First-principles data

Al3In5Ba2 (P-4m2, No. 115) (+0.75% biaxial strain in the (001) plane) was studied in MGGAC (remark: doubtful), where its electronic density of states near the Fermi level (within about 0.2 eV) equals 0.244 states/eV per atom. Within r2SCAN, ZrTi2C3 (Immm) (+1.2% shear strain between [100] and [001]) is found to have an electronic density of states near the Fermi level (within about 0.2 eV) of 0.133 states/eV per atom, a strain energy per atom of 0.927 meV atom⁻¹ and a stress in shear of 2.227 GPa. Cu6Pt (R-3, No. 148) was studied in r2SCAN, where its electronic density of states near the Fermi level (within about 0.2 eV) equals 0.295 states/eV per atom, its Voigt–Reuss–Hill shear modulus equals 55.43 GPa, its E_Hill equals 150.5 GPa, its c11 equals 274.0 GPa, its c12 equals 138.6 GPa and its c13 equals 117.8 GPa. Within LDA, Co6TaTi (Fm-3m, No. 225) is found to have an electronic density of states near the Fermi level (within about 0.2 eV) of 1.126 states/eV per atom. Zr4Ti2MoBi (Amm2) was studied in SOGGA11, where its electronic density of states near the Fermi level (within about 0.2 eV) equals 0.861 states/eV per atom. Rh3Co2Ru3 (Pmm2, No. 25) (at 7.5 GPa) was studied in r2SCAN, where its electronic density of states near the Fermi level (within about 0.2 eV) equals 1.024 states/eV per atom, its spin polarization near E_F equals 4.97 % and its maximum local spin moment equals 1.809 μB. PdHfP (P-62m, No. 189) was studied in TM, where its electronic density of states near the Fermi level (within about 0.2 eV) equals 0.587 states/eV per atom. SnNb (P213, No. 198) was studied in r2SCAN, where its electronic density of states near the Fermi level (within about 0.2 eV) equals 0.429 states/eV per atom and its relative energy E_rel (reference: I4/mmm structure) equals -53.24 meV atom⁻¹. Within PBEsol, SbTe (Fm-3m, No. 225) (on the lattice of AsTe) is found to have an electronic density of states near the Fermi level (within about 0.2 eV) of 0.478 states/eV per atom and a ⟨v_F⟩ of 16.09 10⁵ m/s. Within rVV10, 1T-niobium diselenide (+1.2% uniaxial strain along [11-20]) is found to have an electronic density of states near the Fermi level (within about 0.2 eV) of 0.660 states/eV per atom, a ⟨v_F⟩ of 4.182 10⁵ m/s, a strain energy per atom of 1.089 meV atom⁻¹ and a uniaxial stress σ (positive in tension) of 1.215 GPa. Within PBEsol, AgCaSb (P-6m2, No. 187) is found to have an electronic density of states near the Fermi level (within about 0.2 eV) of 0.205 states/eV per atom, a Voigt–Reuss–Hill shear modulus of 27.40 GPa, an E_Hill of 69.52 GPa, a c11 of 124.3 GPa, a c12 of 59.61 GPa and a c13 of 25.13 GPa. Within PBEsol, YCo5 (P6/mmm) (+1.5% uniaxial strain along [11-20], other dimensions held) is found to have an electronic density of states near the Fermi level (within about 0.2 eV) of 1.536 states/eV per atom, a spin polarization near E_F of -78.70 %, a maximum local spin moment of 1.588 μB, a strain energy per atom of 2.057 meV atom⁻¹ and a uniaxial stress σ (positive in tension) of 3.310 GPa. Measurements on unstrained YCo5 (P6/mmm) find an ordered moment of 1.48 μB (for Co, 290 K, neutron powder diffraction).